When Zr4TaC5 [#87] is calculated with HSEsol+SOC, the mean atomic volume is 12.2 Å^3/atom.
When CH4N2Se [#26] is calculated with r2SCAN+D3(BJ)-ATM+SOC, the mean atomic volume is 11.8 Å^3/atom.
We ran PBEsol on CeCu2Pb2 [#139] and found that its mean atomic volume is 22.1 Å^3/atom.
When Hg7S2Te5 [#160] (at 1 GPa) is calculated with Stillinger-Weber (force field), the mean atomic volume is 30.3 Å^3/atom.
When C17H15NO4 [#1] (+2% (001) biaxial strain) is calculated with PET-MAD-S 1.6+D3(BJ) (machine-learned potential), the mean atomic volume is 9.5 Å^3/atom. In the lab, unstrained C17H15NO4 (P1) shows a volume of 10.02 Å³/atom (293 K, diffraction).
We ran HSE06+D3 on C20H8O2 [#14] and found that its mean atomic volume is 9.8 Å^3/atom.
When Sn3Si3C4Ge2 [#8] is calculated with r2SCAN, the mean atomic volume is 16.5 Å^3/atom.
When Ta3Ru2CN4 [#156] is calculated with r2SCAN+SOC, the mean atomic volume is 10.7 Å^3/atom.
When In6P4AsSb [#156] (-2% (0001) biaxial strain) is calculated with PBEsol, the mean atomic volume is 26.6 Å^3/atom.
We ran r2SCAN on CaZnSeTe [#160] and found that its mean atomic volume is 31.6 Å^3/atom.
When wolframite-type zinc tungstate is calculated with r2SCAN, the mean atomic volume is 10.9 Å^3/atom. In experiments on it, the volume is 11.03 Å³/atom (diffraction).
When Cd2Hg2STe3 [#156] is calculated with HSE06, the mean atomic volume is 32.9 Å^3/atom.
We ran PBEsol on TiSnSe4O12 [#2] and found that its mean atomic volume is 14.4 Å^3/atom.
When ZrRuSi [#189] is calculated with HSE06, the mean atomic volume is 15.7 Å^3/atom. In experiments on it, the volume is 15.78 Å³/atom (diffraction).
We ran CHGNet 0.3.0 (machine-learned potential) on Zr2WTi2C5 [R-3m] (at 4 GPa) and found that its mean atomic volume is 11.2 Å^3/atom.
When Al4PSb3 [#160] is calculated with r2SCAN, the mean atomic volume is 27.1 Å^3/atom.